chalcopyrite MgSiN2 (I-42d) by revPBE -> volume 10.9 Å³/atom
tetragonal TiBaO3 (P4mm), +1% isotropic strain within the (100) plane by rigid-ion Morse (force field) (remark: doubtful) -> volume 12.9 Å³/atom; vs experiment: unstrained TiBaO3 (P4mm): volume = 12.86 Å³/atom (diffraction)
Ni2BaAs2O8 (R-3) by PW91 -> largest spin moment on one atom 1.531 μB; vs experiment: ordered moment = 2 μB (for Ni, 4.2 K, neutron diffraction)
CuCaP (P6_3/mmc), -0.75% isotropic strain within the (0001) plane by DFT (r2SCAN) -> strain normal to the (0001) plane 0.567 %
Zn4S3O (Cm), +1.2% isotropic strain within the (010) plane by PET-OMAD-S (machine-learned potential) -> volume 17.4 Å³/atom
TaWMo2 (P2/m), -1% biaxial strain in the (001) plane by RPBE -> density of states within about 0.2 eV of the Fermi level 0.423 states/eV per atom, mean Fermi velocity 7.276 10⁵ m/s, energy relative to the unstrained cell 4.180 meV/atom, mean in-plane stress, positive in tension -4.086 GPa
Cd2SnCuO4 (P4mm) by MACE-MPA-0 (machine-learned potential) (remark: doubtful: it relaxed to a cell whose proportions differ from the given one's by over 8%) -> volume 13.9 Å³/atom
Cs4AgInH8 (Cmmm) by PET-OMAD-S (machine-learned potential) (remark: without LO-TO splitting) -> highest zone-center phonon frequency 1584 cm-1
Ti2EuSrO6 (Fm-3m) by DFT (PBEsol) -> theoretical band gap 0.00 eV
InS, isolated sheet, with the lattice vectors of InSe by hybrid DFT (HSE06) -> electron affinity 3.47 eV
LiMgSn (P63/mmc) by PET-OMAD-S (machine-learned potential) -> bulk modulus 36 GPa
Ge2Si3C3Sn2 (R3m) by PET-OMat-S (machine-learned potential) -> bulk modulus 99 GPa